r2SCAN gives monoclinic SrGe2Br3Cl3 (Cm) (remark: doubtful: it includes the strain energy of another functional's geometry) a formation energy of -1.36 eV/atom.
In the lab, unstrained PtS2 (P-3m1) shows a band gap of 0.95 eV (layer-type structure). HSE06+D3 gives 1T-platinum disulfide (P-3m1) (under +1.12% shear between [1-100] and [0001]) a calculated band gap of 1.39 eV.
PBEsol+DMFT predicts that rhombohedral KRhSe2 (R-3m) has a largest lasting moment of a d shell in the paramagnet of 0.000 μB and a largest instantaneous moment of a d shell of 1.167 μB.
optB88-vdW predicts that Al2S2Se (Immm) has a volume of 19.6 Å³/atom.
r2SCAN gives WRu5N3 (P3m1) a volume of 11.2 Å³/atom.
rVV10 gives rhombohedral MgTaI4 (R-3m) an elastic constant C33 of 34.57 GPa, an elastic constant C44 of 7.99 GPa and a Poisson's ratio (Hill average) of 0.282.
r2SCAN gives SrMgCu2Ga2 (P-3m1) a resistivity at 300 K of 11.6 μΩ cm.
In experiments on TiSi (Pnma), the formation enthalpy is -0.752 eV/atom (direct reaction calorimetry). rMS-RPBEl predicts that orthorhombic TiSi (titanium monosilicide) (Cmcm) has a formation energy of -0.74 eV/atom.
HSEsol gives trigonal SnGe3 (P3m1) a calculated band gap of 0.00 eV.
SevenNet-l3i5 (machine-learned potential) predicts that rhombohedral Ga3Al2N2As3 (R3m) has an elastic constant C44 of 22.43 GPa, a Poisson's ratio (Hill average) of 0.359, a Vickers hardness (empirical estimate) of 3.760 GPa, a longitudinal speed of sound in a polycrystal of 4.930 km/s, a transverse speed of sound in a polycrystal of 2.313 km/s and an elastic Debye temperature of 293.6 K.
r2SCAN gives cubic Be2Au (Fd-3m) (with the lattice vectors of Be2Cu) a resistivity at 300 K of 5.1 μΩ cm.
PBEsol gives rhombohedral Be2Zn3SSe4 (R3m) an elastic Debye temperature of 340.6 K.
PBEsol gives tetragonal Ag2CaO4 (I4_1/a) a lowest optical phonon at the zone centre (negative if imaginary) of 127.9 cm⁻¹, a mean lattice thermal conductivity at 300 K of 10.44 W/(m K), a lattice thermal conductivity across the c axis at 300 K of 9.981 W/(m K), a lattice thermal conductivity along the c axis at 300 K of 11.37 W/(m K) and a mean lattice thermal conductivity at 300 K with a single isotope of each element of 10.52 W/(m K).
GFN1-xTB (tight binding) predicts that Ag5BrI4 (I4/mmm) (+1% biaxial strain in the (110) plane) has a volume of 28.5 Å³/atom.
HSE06 predicts that YAuOS (Cmme) has a density of 7.845 g/cm³, a mean distance to the nearest neighbour of 2.320 Å, a lattice constant a of 5.574 Å, a lattice constant b of 5.603 Å, a lattice constant c of 9.053 Å and a mean distance from the Y site to its 4 nearest neighbours of 2.249 Å.
PET-MAD-S 1.6 (machine-learned potential) predicts that hexagonal Pb2CGe (P6_3mc) has a volume of 25.3 Å³/atom.
MACE-MPA-0 (machine-learned potential) gives tetragonal Ru2Co3Ag (P4/mmm) a bulk modulus of 172 GPa.
WC gives TaIr (Pnma) a density of states within about 0.2 eV of the Fermi level of 0.469 states/eV per atom.
PBEsol gives rhombohedral AuSiAs (R3m) a volume of 22.3 Å³/atom.
SevenNet-0 (machine-learned potential) predicts that monoclinic ZrNbN2 (C2/m) has a volume of 11.8 Å³/atom.
optB86b-vdW predicts that orthorhombic InCu2Bi (Pmmn) has a density of states within about 0.2 eV of the Fermi level of 0.358 states/eV per atom.
r²SCAN+D3(BJ) gives TaNbP2O10 (Amm2) a formation energy of -2.46 eV/atom.
r2SCAN predicts that rhombohedral Cd2Hg2ZnS5 (R3m) (remark: doubtful) has a lattice thermal conductivity along the c axis at 300 K of 0.614 W/(m K).
HISS predicts that monoclinic Pd2AuIn4 (C2/m) has a volume of 21.5 Å³/atom.
PBEsol gives monoclinic K2Lu4TaNbO12 (Cm) a mean electronic relative permittivity of 4.186 and a long-wavelength refractive index (mean over directions) of 2.046.
PBEsol predicts that tetragonal TaRhRu2 (I-4m2) (with the lattice vectors of TaRhCu2) has a resistivity at 300 K of 12.5 μΩ cm.
HSE06 gives tetragonal Pb4CdSe5 (I4/m) a volume of 28.2 Å³/atom.
r2SCAN predicts that tetragonal BeSe (beryllium selenide) (P4_2/mnm) (+1% uniaxial deformation along [001]) has an energy relative to the unstrained cell of 0.758 meV/atom and a uniaxial stress, positive in tension of 1.361 GPa.
PBEsol predicts that orthorhombic CaZnVO4 (Imma) has a Poisson's ratio (Hill average) of 0.310, a longitudinal speed of sound in a polycrystal of 5.894 km/s, a transverse speed of sound in a polycrystal of 3.093 km/s and an elastic Debye temperature of 450.1 K.
rev-vdW-DF2 predicts that CeSnO4 (P4/mmm) (-4.5% biaxial strain in the (001) plane) has a lowest optical phonon at the zone centre (negative if imaginary) of -304.9 cm⁻¹.
LDA gives tetragonal SrRu2GeP (I4mm) a density of states within about 0.4 eV of the Fermi level of 0.447 states/eV per atom.
Experiment gives FeCr2S4 (cubic spinel, Fd-3m) a highest zone-centre phonon of 380 cm⁻¹ (single crystal, FIR reflectivity). PBEsol gives monoclinic FeCr2S4 (iron chromium sulfide) (C2/m) (remark: without LO-TO splitting) a highest zone-center phonon of 450 cm-1.